DFT results

At the r2SCAN+D3(BJ) level, AlBN2 in P-4m2 (-1% biaxial strain in the (110) plane) shows a volume of 8 Å³/atom.
According to PBE, Ce2ZrSe6 in P-3m1 has a calculated band gap Eg of 0.0 eV.
According to r²SCAN, Ca3TiCBi2 in P-6m2 has a volume of 26 Å³/atom.
At the PBE level, Pb2ZrHfO6 in P4/mmm shows a volume of 15 Å³/atom.
According to GFN1-xTB (tight binding), ordered Ge0.75Si0.25 in C2/m (-1% equibiaxial strain in (001)) (remark: without LO-TO splitting) has a highest Γ-point phonon frequency of 438 cm^-1.
According to PBEsol, Nb3AsP2 in Cm (Cm ordering, 25% unlike pairs) has a theoretical density of 7.162 g/cm³, a mean nearest-neighbour distance of 2.528 Å, a length of lattice vector a of 11.86 Å, a b-axis lattice constant of 3.356 Å, a lattice parameter c of 10.09 Å and a conventional unit cell angle β of 106.4 degrees.
Measurements on unstrained SiC (2H, P63mc) find a band gap of 3.3 eV (298 K, indirect, approximate). According to PBE+D3, 2H-SiC in P63mc (-0.8% equibiaxial strain in (10-10)) has a calculated band gap Eg of 2.3 eV.
According to PBEsol, Na2Se3 in Cmc21 has a volume of 24 Å³/atom.
At the PW91 level, Ba3ZrTi2O9 in Cmmm (uniaxially strained by +1.6% along [100]) (remark: doubtful) shows a harmonic mean of the directional hole effective masses of 1.319 m₀.
According to PBEsol, Sn2GeSiO8 in I-4 (+0.8% biaxial strain in the (110) plane) has an out-of-plane strain normal to (110) of -0.768 %.
According to PET-OMat-S (machine-learned potential), CsGeI2Br in C2 has a volume of 41 Å³/atom.
In experiments on Mn (I-43m), the volume is 12.20 Å³/atom (diffraction). According to PBE, Mn in Fm-3m has a volume of 11 Å³/atom.
According to WC, TaWN2 in P3m1 has a calculated band gap Eg of 0.0 eV.
When HfO2 (Fm-3m) is measured, the volume is 11.15 Å³/atom (diffraction). According to MS2, cubic HfO2 in Fm-3m has a volume of 11 Å³/atom.
At the HSEsol level, Gd2GaAlO6 in R-3 shows a net magnetization of 1.4 μB/atom.
At the PET-MAD-S 1.6 (machine-learned potential) level, ordered In0.75Ga0.25Te in I422 (+0.75% equibiaxial strain in (001)) shows a volume of 33 Å³/atom.
According to PW91, K2Mg3Ga3 in R3m has a volume of 25 Å³/atom.
At the PBEsol level, InCuO in P4322 (at 6 GPa) (remark: doubtful: it relaxed to a cell whose proportions differ from the given one's by over 8%) shows a volume of 16 Å³/atom.
At the PBE+SOC level, a two-dimensional crystal of InS (in-plane uniaxial ε = +1.5%, ⊥ shortest lattice translation) shows an electron affinity χ of 4.2 eV.
At the r2SCAN+D3(BJ) level, NbVWS8 in Cm (P = 1 GPa) shows a length of lattice vector a of 22.65 Å, a b-axis lattice constant of 4.440 Å, a lattice parameter c of 5.672 Å, a theoretical density of 3.401 g/cm³, a mean nearest-neighbour distance of 2.187 Å and a minimum first-shell coordination distance d_min of V of 2.000 Å.
According to PBEsol, Zr3GeO8 in P-43m has an elastic-constant Debye temperature TD of 602.5 K.
Experimentally, unstrained InP (zinc blende (B3), F-43m) has a highest zone-centre phonon of 306.9 cm⁻¹ (confocal micro-Raman). According to PBEsol+D3(BJ), InP (-1% equibiaxial strain in (001)) (remark: without LO-TO splitting) has a highest Γ-point phonon frequency of 317 cm^-1.
When unstrained TiN (Fm-3m) is measured, the shear modulus is 176.2 GPa and the Young's modulus is 440 GPa. When unstrained TiN (cubic, Fm-3m) is measured, the C11 is 631 GPa and the C12 is 165 GPa. At the PBEsol level, TiN (in the HfN lattice) shows a DOS within ~0.2 eV of EF of 0.540 states/eV per atom, an average Fermi velocity of 5.832 10⁵ m/s, a Hill shear modulus of 106.6 GPa, a Hill-averaged Young's modulus of 244.2 GPa, a stiffness matrix element C11 of 214.3 GPa and a stiffness matrix element C12 of 64.89 GPa.
According to PBEsol, ordered Cd0.5Zn0.5S in P63mc (-2% equibiaxial strain in (10-10)) has a harmonic mean of the directional hole effective masses of 0.383 m₀, an energy relative to the unstrained structure of 6.323 meV atom⁻¹ and an average in-plane stress (tensile positive) of -2.155 GPa.